{"formula": "C4Si3W", "sg": "P3m1", "xc": "r²SCAN", "electronic density of states near the Fermi level (within about 0.2 eV) [states/eV per atom]": 0.257}
{"formula": "tetragonal FeTe", "sg": "P4/nmm", "xc": "r²SCAN+rVV10", "electronic density of states near the Fermi level (within about 0.2 eV) [states/eV per atom]": 0.578, "⟨v_F⟩ [10⁵ m/s]": 3.655, "spin polarization near E_F [%]": 18.15, "highest spin magnetic moment among all atomic sites [μB]": 2.697, "measured": "ordered moment 2 μB (for Fe, approximate, slightly off-stoichiometric)"}
{"formula": "ordered TiSi0.75Ge0.25", "sg": "Fmmm", "case": "uniaxial [001] strain of -1.2%", "xc": "LAK", "electronic density of states near the Fermi level (within about 0.2 eV) [states/eV per atom]": 0.535}
{"formula": "NiPt", "sg": "R-3m", "case": "under uniaxial strain of +2.4% in the [0001] direction, other dimensions fixed", "xc": "GGA-PBEsol", "electronic density of states near the Fermi level (within about 0.2 eV) [states/eV per atom]": 1.510, "⟨v_F⟩ [10⁵ m/s]": 3.306, "spin polarization near E_F [%]": -68.21, "highest spin magnetic moment among all atomic sites [μB]": 0.797, "elastic strain energy [meV per atom]": 9.168, "σ_uniaxial (tensile > 0) [GPa]": 9.131, "measured": "unstrained Ni0.5Pt0.5 (alloy, Fm-3m): ordered moment 0.28 μB (for Ni, magnetic diffuse neutron scattering)"}
{"formula": "HfTiC", "sg": "R3m", "case": "+0.5% biaxial strain in the (10-10) plane", "xc": "GGA-PBE", "electronic density of states near the Fermi level (within about 0.2 eV) [states/eV per atom]": 0.625, "⟨v_F⟩ [10⁵ m/s]": 3.105, "elastic strain energy [meV per atom]": 0.699, "mean in-plane normal stress in the tension-positive convention [GPa]": 1.369}
{"formula": "PtPd2NiSi4", "sg": "Pm", "case": "+1% biaxial strain in the (001) plane", "xc": "GGA-PBEsol", "electronic density of states near the Fermi level (within about 0.2 eV) [states/eV per atom]": 0.258}
{"formula": "As2S2Sc2Zr", "sg": "Pmmm", "xc": "GGA-PBE", "electronic density of states near the Fermi level (within about 0.2 eV) [states/eV per atom]": 0.394}
{"formula": "AgAlCu2", "sg": "F-43m", "xc": "PW91", "electronic density of states near the Fermi level (within about 0.2 eV) [states/eV per atom]": 0.264, "⟨v_F⟩ [10⁵ m/s]": 12.43}